DFT results

## Ge2N2O in Cmc21, +1% biaxial strain in the (001) plane, other dimensions held
GGA-PBEsol results
mean nearest-neighbour (NN) spacing: 1.794 Å
shortest bond length from O to its first coordination sphere: 1.771 Å
longest O–X distance (X = first-shell neighbor): 1.771 Å

## tetragonal SrPbZr2O6 in No. 121
MACE-MPA-0 (machine-learned potential) results
volume: 14.5 Å3/atom

## rock salt scandium mononitride
LDA results
volume: 10.9 Å3/atom
experiment: volume 11.46 Å³/atom (diffraction)

## rock salt tin monotelluride
MACE-MPA-0 (machine-learned potential) results
remark: doubtful: it includes the strain energy of another functional's geometry
heat of formation: -0.31 eV/atom
experiment: formation enthalpy -61.2 kJ/mol (NaCl structure (B1), 298 K)

## rhombohedral lithium hexafluoroaurate in No. 148, -0.8% equibiaxial strain in (0001)
HSE06@PBE results
calculated bandgap energy: 4.40 eV

## rhombohedral Hf2ZrS6 in No. 148
PBE+D3(BJ) results
remark: without LO-TO splitting
highest optical phonon frequency at Γ: 330 cm^-1

## monoclinic Ge2Sb2Se2Te3 in No. 8
GGA-PBEsol results
heat of formation: -0.11 eV/atom

## defect chalcopyrite zinc gallium telluride in No. 82
HSE06@PBE results
calculated bandgap energy: 1.67 eV
experiment: band gap 1.35 eV (defect chalcopyrite, 298 K, structure uncertain)

## orthorhombic MoAg in No. 65, -2% equibiaxial strain in (100)
r²SCAN results
density of states within about 0.2 eV of the Fermi energy: 0.700 states/eV per atom
average electron speed at the Fermi level: 5.719 10⁵ m/s
elastic strain energy: 1.258 meV per atom
mean in-plane stress (negative in compression): -0.621 GPa

## Ba3ZrNb2O9 in P-3m1
GGA-PBE results
density of states within about 0.4 eV of the Fermi energy: 0.239 states/eV per atom
arithmetic mean of the Voigt and Reuss shear moduli: 87.15 GPa
VRH-averaged elastic modulus E: 221.7 GPa
elastic modulus C11: 273.6 GPa
elastic modulus C12: 101.8 GPa
elastic modulus C13: 110.8 GPa

## VSe in Cmcm
GGA-PBE results
calculated bandgap energy: 0.36 eV

## rhombohedral rubidium hexafluoroarsenate in No. 148, lattice parameters set to KAsF6 values
GW (G0W0@PBE) results
calculated minimum direct energy gap: 9.810 eV

## spinel cadmium indate in No. 227, -1% equibiaxial strain in (110)
HSE06@PBE results
calculated minimum direct energy gap: 2.399 eV

## orthorhombic PtPdSi2 in No. 31, -1% axial strain in the [100] direction
GGA-PBEsol results
density of states within about 0.2 eV of the Fermi energy: 0.232 states/eV per atom
elastic strain energy: 0.534 meV per atom
uniaxial stress (+ tensile, − compressive): -1.256 GPa

## zinc blende tin(II) sulfide
PET-MAD-S 1.6 (machine-learned potential) results
remark: doubtful: it includes the strain energy of another functional's geometry
total-energy difference E − E_Pnma: 383.8 meV per atom

## rhombohedral PbGeSi4N8 in No. 160
LDA results
volume: 9.5 Å3/atom

## trigonal Mo2S2SeTe in No. 156, -3% equibiaxial strain in (0001)
PBE+D3(BJ) results
strain along the (0001) plane normal: 1.187 %

## rhombohedral Sc4In3N7 in No. 166, +2% equibiaxial strain in (0001)
GGA-PBE results
strain along the (0001) plane normal: -0.972 %

## RbNaO8I2 in R-3m
GGA-PBEsol results
remark: doubtful
heat of formation: -0.76 eV/atom

## rhombohedral Al3GaS6 in No. 146
GGA-PBE results
min. optical phonon freq. at Γ (imag. as negative): 108.6 cm^-1
average electronic part of the relative permittivity: 8.027
directionally averaged long-wavelength refractive index: 2.833
signed birefringence (nε − nω): 0.041

## rhombohedral Cd2NF in No. 166, +1% axial strain in the [0001] direction
GGA-PBEsol results
a-axis lattice constant: 3.430 Å
c-axis lattice parameter: 16.70 Å
calculated density: 7.553 g/cc
mean nearest-neighbour (NN) spacing: 2.365 Å
shortest bond length from F to its first coordination sphere: 2.550 Å
longest F–X distance (X = first-shell neighbor): 2.550 Å

## tetragonal TaMn4Al8 in No. 139
MACE-MPA-0 (machine-learned potential) results
volume: 14.0 Å3/atom

## rhombohedral SrAl2HfO6 in No. 155, 12 GPa
GGA-PBEsol results
a-axis lattice constant: 5.168 Å
c-axis lattice parameter: 12.42 Å
calculated density: 7.215 g/cc
mean nearest-neighbour (NN) spacing: 1.920 Å
avg. NN distance at the Hf site (3 neighbors): 2.035 Å

## tetragonal AuZr2 in No. 139, lattice parameters set to CuZr2 values
LDA results
remark: doubtful
density of states within about 0.2 eV of the Fermi energy: 0.512 states/eV per atom

## monoclinic GeSi3O8 in No. 12, (100) plane strained biaxially by +2%, remaining dimensions unchanged
GGA-PBEsol results
electron band mass: 0.39 m_e

## InGaSSe, sheet, biaxial in-plane strain ε = +1.5%
r²SCAN+D4 results
remark: doubtful
conduction band minimum below the vacuum level: 4.49 eV

## Ga3AlP4 in Amm2, -1.5% biaxial strain in the (001) plane
GW (G0W0@PBE) results
calculated minimum direct energy gap: 2.209 eV

## hexagonal Hf3Bi2S3 in No. 189
GGA-PBE results
calculated density: 8.942 g/cc
mean nearest-neighbour (NN) spacing: 2.649 Å
a-axis lattice constant: 7.339 Å
c-axis lattice parameter: 4.179 Å
avg. NN distance at the Bi site (6 neighbors): 3.091 Å

## monoclinic WVO4 in No. 14
PET-OMat-S (machine-learned potential) results
bulk modulus B0: 205 GPa

## beta-tungsten monoboride, 10 GPa
PW91 results
density of states within about 0.2 eV of the Fermi energy: 0.388 states/eV per atom
average electron speed at the Fermi level: 6.834 10⁵ m/s

## cubic Ti3Cu in No. 223
PET-OMat-S (machine-learned potential) results
volume: 15.5 Å3/atom
experiment: Ti3Cu (P4/mmm): volume 15.53 Å³/atom (diffraction)

## Hf4CN3 in R-3m
PET-MAD-S 1.6 (machine-learned potential) results
total energy with respect to the C2/m structure (form 1): 7.03 meV per atom